DFT results

scheelite-type HfSiO4 in I41/a; DFT (r2SCAN); highest vibration at Γ, without the longitudinal shift: 900 cm⁻¹; share of the strongest infrared line between 770 and 1250 cm⁻¹ in the strength of all: 41 %; strength of the strongest infrared line between 770 and 1250 cm⁻¹: 2390 km/mol per formula unit; strength per volume of all the infrared lines between 770 and 1250 cm⁻¹: 49.06 km/mol per Å³; strongest infrared line between 770 and 1250 cm⁻¹: 852 cm⁻¹; vs experiment: HfSiO4 (I41/amd): highest zone-centre phonon 1022 cm⁻¹ (powder, Raman spectroscopy)
ZrO2 in P42/nmc; DFT (r2SCAN); highest vibration at Γ, without the longitudinal shift: 647 cm⁻¹; strongest Raman line between 120 and 400 cm⁻¹: 300 cm⁻¹; scattering efficiency of the strongest Raman line between 120 and 400 cm⁻¹: 388.4 10⁻⁹ per cm and steradian; share of the strongest Raman line between 120 and 400 cm⁻¹ in the spectrum's area: 52 %; scattering efficiency of all the Raman lines between 120 and 400 cm⁻¹, longitudinal ones aside: 504.8 10⁻⁹ per cm and steradian; vs experiment: highest zone-centre phonon 648 cm⁻¹ (tetragonal, powder, Raman spectroscopy)